Calculated properties

compound; symmetry; system; theory; remark; result; experimental value
ordered W₀.₅Mo₀.₅S₁.₅Se₀.₅; No. 160; -; PBE; -; "calculated widest gap near the Fermi level 0.684 eV; calculated gap between filled and empty levels 0.684 eV"; -
Zr2Sn2S7Se; P3m1; -; HSE06; -; "calculated widest gap near the Fermi level 1.194 eV; calculated gap between filled and empty levels 1.194 eV"; -
AlOCl (aluminium oxychloride); No. 59; substitutional F on the O site (F_O), 1 in every 8 substituted; PBE0@PBE; -; "calculated widest gap near the Fermi level 3.460 eV; calculated gap between filled and empty levels 2.779 eV; net spin moment of the cell 1 μB; largest spin moment on one atom 0.110 μB"; -
AlGaInN₃; No. 156; substitutional C on the N site (C_N) (next to 1 Al and 3 Ga), 5.56% C-doped; HSE06; doubtful: the k-mesh, or the interpolation on it, may be too coarse; "calculated widest gap near the Fermi level 1.663 eV; net spin moment of the cell 0.000 μB; largest spin moment on one atom 0.069 μB"; -
ordered InGa₀.₅Al₀.₅O₃; No. 146; neutral H interstitial (Hᵢ), 40 atoms/cell; PBEsol; -; "calculated widest gap near the Fermi level 2.009 eV; calculated gap between filled and empty levels 0.000 eV"; -
NbO₂ (niobium dioxide); No. 88; -; PBE0; doubtful; calculated widest gap near the Fermi level 2.006 eV; NbO2 (distorted rutile (low-temperature tetragonal), I41/a): band gap = 0.57 eV (film, 20 nm, FTIR reflectance and transmittance)
Ge₂Sc₂Te₅; No. 164; neutral missing Te atom (v_Te) (next to 6 Ge), 36 atoms/cell; LDA; -; "calculated widest gap near the Fermi level 0.310 eV; calculated gap between filled and empty levels 0.310 eV"; -
ordered ScIn₀.₅Ga₀.₅O₃; No. 146; -; HSE06; -; "calculated widest gap near the Fermi level 5.003 eV; calculated gap between filled and empty levels 5.003 eV"; -